Calculated properties

In the lab, unstrained GaP (zincblende, F-43m) shows a highest zone-centre phonon of 365 cm⁻¹ (quoted experimental phonon frequency).
Task: estimate the r²SCAN+D4 result for GaP [R$\bar{3}$m] (under biaxial strain of +2% in the (11$\bar{2}$0) plane) (remark: without LO-TO splitting).
Answer: highest zone-center phonon 450 cm-1